Crystal; Symmetry; Case; Theory; Remark; Calculated band gap [eV]; experiment
orthorhombic GaCd2AgO4; Fmm2; -; LDA; -; 0.00; -
CuPt-ordered Ga2PAs; R3m; at 1.5 GPa; GW (G0W0 from PBE); -; 1.87; Ga2PAs (alloy, F-43m) at ambient pressure: band gap 2.0 eV (300 K)
BaCaPCl; R3m; -; r²SCANh; -; 2.14; -
monoclinic WSnO5; C2; +1% uniaxial strain along [010]; evGW@r²SCAN; -; 4.64; -
trigonal MoWSSe2Te; P3m1; +2% biaxial strain in the (0001) plane, other dimensions held; BEEF-vdW; -; 0.00; -
ZnIn2SnN4; Pm; -; LDA; -; 0.00; -
orthorhombic GaZnY; Imm2; -; N12; -; 0.00; -
tetragonal B2In3N4P; I-4m2; -; evGW0@r²SCAN; -; 0.58; -
hexagonal Au3YB2; P6/mmm; -; vdW-DF2; -; 0.00; -
triclinic C12H12N2Te2; P-1; +2.4% uniaxial strain along [001], other dimensions held; HSE06+D3(BJ); -; 2.15; -
monoclinic C5FeO5; C2/c; at 4 GPa; HSE06+D3; -; 4.71; -
orthorhombic ordered Ga0.25Al0.75P; Pmm2; +0.75% biaxial strain in the (100) plane; PBEsol; -; 1.41; -
hexagonal MoS2; P63mc; -; r²SCAN+D3(BJ); -; 0.00; -
tetragonal Fe2RuPb3O9; P4/mmm; -; HSE06; -; 0.00; -
PbHfSiO5; C2/c; +0.75% biaxial strain in the (100) plane; LDA; -; 3.39; -
tetragonal CS2; P42/mnm; at 0.5 GPa; HISS; -; 3.87; -
monoclinic C2H9N11O8; C2/c; at 2 GPa; vdW-DF3-opt2; -; 2.58; -
trigonal Zn2Pb4S3Te3; P3m1; at 3 GPa; HSE06; -; 0.93; -
triclinic C14H10Al2Cl4O4; P-1; -; rVV10; -; 2.95; -
tetragonal In2Sc2La2O; I4/mmm; -; HSE06; -; 0.00; -
rhombohedral CuErO3; R-3c; -; OFR2; not the ground state; 0.00; -
InB2N3; P63/m; at 3 GPa; LDA; -; 1.53; -
Fe2Ni5Pd5; Pmmm; Pmmm order with 67% unlike pairs; PBEsol; -; 0.00; -
hexagonal LaKO2; P63/mmc; on the lattice of KYO2; DD-r²SCANH; -; 5.89; -